Computed values

Within DFT (LDA), cubic LaYSn6 (#225) is found to have a calculated E_g of 0.00 eV.

Experimentally, AlSb (F-43m) has a band gap of 1.65 eV (indirect). Within hybrid DFT (HSE06), zincblende AlSb is found to have a calculated E_g of 1.82 eV.

Within MS2, trigonal Ta3VC2 (#156) is found to have a calculated E_g of 0.00 eV.

Experimentally, GaP (F-43m) has a band gap of 2.26 eV (300 K). zinc-blende GaP (F-43m) was studied in DFT (LDA), where its calculated E_g equals 1.38 eV.

Within B3PW91, trigonal GaBPSb (#156) (biaxially strained by +3% in the (0001) plane, cell otherwise fixed) is found to have a calculated E_g of 1.56 eV.

In the lab, MgO (phase not stated) shows a band gap of 7.8 eV (bulk value, approximate). Within mBJ, wurtzite MgO (P63mc) is found to have a calculated E_g of 5.70 eV.

Within DFT-PBE, tetragonal ordered Ge0.75Si0.25 (#115) (+4.5% axial strain in the [001] direction) is found to have a calculated E_g of 0.00 eV.

Experimentally, unstrained Cu2O (cuprite, Pn-3m) has a band gap of 2.17 eV. Within HSEsol, cubic Cu2O (#224) (+0.5% biaxial strain parallel to (001)) is found to have a calculated E_g of 2.05 eV.

Within DFT (r2SCAN), ScPd2Ga (Fm-3m) is found to have a calculated E_g of 0.00 eV.

Within hybrid DFT (HSE06), Al2AsSb (P-4m2) (-1.2% uniaxial strain along [001]) is found to have a calculated E_g of 1.42 eV.

Experimentally, Mg0.5Zn0.5O (alloy, P63mc) has a band gap of 4.5 eV (film). Within HSE06@PBE, trigonal ordered Mg0.5Zn0.5O (#156) is found to have a calculated E_g of 3.59 eV.

Measurements on GeTe (R3m) find an optical gap of 0.5 eV. Within revPBE, alpha-GeTe is found to have a calculated E_g of 0.50 eV.

Within r²SCAN0, ZnCdTe2 (P-4m2) is found to have a calculated E_g of 2.81 eV.

Within DFT (LDA), tetragonal ordered Ga0.5Al0.5N (#129) is found to have a calculated E_g of 1.73 eV.

As measured, unstrained SrCl2 (Fm-3m) has a band gap of 7.5 eV. fluorite-type SrCl2 (biaxially strained by +1% in the (110) plane, cell otherwise fixed) was studied in PBE0@PBE, where its calculated E_g equals 7.37 eV.

Within HSE06@PBE, rhombohedral ZrSiC2 (#160) is found to have a calculated E_g of 1.81 eV.